beta-Ag2Te (space group P21/c) was studied in r2SCAN meta-GGA, where its cell length a equals 7.995 Å, its unit-cell edge length b equals 4.499 Å, its c equals 9.052 Å, its volumetric mass density equals 8.246 g/cm³, its mean nearest-neighbour distance equals 2.864 Å and its β (conventional cell) equals 121.9 °. Measurements on Ag2Te (P21/c) find a = 8.162, b = 4.467, c = 8.973 Å (monoclinic beta phase, P21/c setting, on the paper's own axes) and a density of 8.405 g/cm³ (hessite, III, monoclinic, 298 K, X-ray density).